With DFT-r2SCAN, we obtain for NbW8(5-1-43) surface (R-3, No. 148) a work function of 4.21 eV. With the study of doping limits (r2SCAN, against HSE06's band edges), we obtain for Aurivillius-phase SrBi2Ta2O9 (Cmc21) a n-type doping limit below the conduction-band bottom of 0.64 eV and a p-type doping limit above the valence-band top of 1.39 eV. Calculations on MgIn2GeN4 (I-42m, No. 121) with DFT-r2SCAN yield an energy of the cheapest swap of two unlike atoms of 0.29 eV. With r2SCAN+rVV10, we obtain for La3Ni4Ga2 (C2/m, No. 12) a net magnetic moment of 0.00 μB per atom. With DFT-r2SCAN, we obtain for K2AuP (Cmcm, No. 63) a computed least direct gap of 1.14 eV. Calculations on Nb4AlSb2 (I4/mcm, No. 140) with DFT-r2SCAN yield a density of 7.75 g/cm³, an energy above competing phases of -15 meV/atom, a cohesive energy of 5.32 eV/atom and a states at Fermi level of 0.29 per eV per atom. Calculations on KGdSe4 (P4/nbm, No. 125) with DFT-HSE06 yield a computed band gap of 1.32 eV. With DFT-r2SCAN, we obtain for NdCo2Ge2(116) surface (I4/mmm, No. 139) a surface energy of 1.37 J/m². Calculations on Mg2Si2AsP3(201) surface (C2, No. 5) with DFT-r2SCAN yield a surface energy of 0.95 J/m². Calculations on Sn5(BF4)F9 (P21/c, No. 14) with DFT-HSE06 yield a computed band gap of 4.92 eV. Calculations on stannite-type Cu2HgSiTe4(102) surface with DFT-r2SCAN (remark: on (102), with the saddle 0.16 eV below the gas) yield a barrier to splitting gaseous H2O in r2SCAN of 0.00 eV. With DFT-r2SCAN, we obtain for Fe3CoAl4(101) surface (I4/mmm, No. 139) a surface energy of 2.03 J/m². Calculations on C on As's site in Sr3AlAs3 (Cmce) with derived from HSE06, and from the study of a defect (r2SCAN+rVV10, against HSE06's band edges) yield a formation energy of ionised C at the valence-band top of 2.59 eV. Calculations on BiIn(BO3)2 (C2, No. 5) with DFT-HSE06 yield a computed least direct gap of 5.23 eV, a computed band gap with spin-orbit coupling of 4.65 eV, a density of 4.67 g/cm³ and an energy above competing phases of 67 meV/atom. Calculations on Mg2CdSe3 (Cc, No. 9) with DFT-r2SCAN yield a density of 4.07 g/cm³, an energy above competing phases of 4 meV/atom and a cohesive energy of 3.24 eV/atom. With the study of a defect (r2SCAN+rVV10, along one configuration coordinate), we obtain for substitutional Hg on the Si site in Ge4SiSe6 (Cc, No. 9) a width of the defect's emission band at half its height, at 300 K of 0.38 eV and a defect's Huang-Rhys factor of 30.2. With DFT-r2SCAN, we obtain for Ba2CuO2Br (R-3m, No. 166) a bulk modulus of 45 GPa. Calculations on Sc4CuS2 (R-3m, No. 166) with DFT-r2SCAN (remark: the magnetic order is undecided) yield a net magnetic moment of 0.04 μB per atom. With r2SCAN+rVV10, we obtain for 2H-TaTe2 a barrier to sliding of 2.23 meV/Å² and a barrier to sliding, at the harder gap if there are two of 2.23 meV/Å². Calculations on the (010) facet of La2O2(O2) (C2/m, No. 12) (slab: large) with the study of adsorption in HSE06 (starting from r2SCAN's structures) yield an adsorption energy of OH by HSE06 of 0.69 eV. With a hybrid's calculation of manganese's light (HSE06 ΔSCF on r2SCAN+U's structure, scaled to measurement), we obtain for Ca3Sn2O7 (Cmc21, No. 36) an energy of Mn²⁺'s emission of 2.113 eV. Calculations on MoSi (P213, No. 198) with DFT-r2SCAN yield a mean energy of a set of vacancies of 2.26 eV. Calculations on Cu2SiSe2S (Cmc21) with r2SCAN+rVV10, at 300 K with vibrations yield a volume at 300 K with vibrations by r2SCAN of 19.45 Å³ per atom. Calculations on La2NiSn4 (Amm2) with DFT-r2SCAN yield a density of 7.30 g/cm³, an energy above competing phases of -2 meV/atom, a cohesive energy of 4.37 eV/atom and a states at Fermi level of 0.43 per eV per atom.